1. tetragonal GeSi₃ (I-42d), -1.5% uniaxial strain along [100]: DFT-LDA frequency of the lowest Γ-point optical mode (negative values denote imaginary frequencies) 112.9 1/cm
2. hexagonal ZrRu₃Si₂ (P6/mmm): HSE06 hybrid DFT frequency of the lowest Γ-point optical mode (negative values denote imaginary frequencies) 16.78 1/cm
3. ScSe (P63mc): vdW-DF-cx electronic density of states near the Fermi level (within about 0.2 eV) 1.740 states/eV per atom, average Fermi velocity 1.369 10⁵ m/s, energy relative to the P63/mmc phase 533.7 meV per atom
4. cubic CuAuSn (F-43m): revTPSS mean atomic volume 20 Å3/atom
5. Mg8SeSTe6 (Pm): DFT-LDA hole eff. mass (directional harmonic avg.) 0.655 m0
6. CaPtO3 (Cmcm): r2SCAN meta-GGA ΘD (elastic) 461.1 K
7. orthorhombic Ca₆Ni₂PdIn₃ (Cmmm): PET-OMat-S (machine-learned potential) (remark: doubtful: it relaxed to a cell whose proportions differ from the given one's by over 8%) mean atomic volume 25 Å3/atom
8. rhombohedral BaLa₂Pt (R3m): r2SCAN meta-GGA mean atomic volume 41 Å3/atom
9. tetragonal BaMgO₂ (P4/nmm), at 16 GPa: rigid-ion Morse (force field) mean atomic volume 13 Å3/atom
10. CsAgAu2Se2 (C2/m): r2SCAN meta-GGA hole eff. mass (directional harmonic avg.) 0.493 m0
11. RbBr3 (P-1), on the lattice of KBr3: B1WC computed band-gap energy 2.8 eV
12. In3GaSe2S2 (R3m), +2% biaxial strain in the (0001) plane: r2SCAN+D3(BJ) (0001) out-of-plane strain -1.438 %
13. orthorhombic Ni₅Al₃ (Cmmm), +2% biaxial strain in the (100) plane: r2SCAN meta-GGA frequency of the lowest Γ-point optical mode (negative values denote imaginary frequencies) 113.3 1/cm
14. HgZn3Te4 (Pmm2): HSE06 hybrid DFT mean atomic volume 30 Å3/atom
15. AgF (P63/mmc), -1.2% biaxial strain in the (0001) plane: MS-B86bl mean atomic volume 15 Å3/atom [measured: unstrained AgF (Fm-3m): volume 14.89 Å³/atom (diffraction)]
16. cubic Y₃InN (Pm-3m): PET-OMat-S (machine-learned potential) frequency of the lowest Γ-point optical mode (negative values denote imaginary frequencies) 110.1 1/cm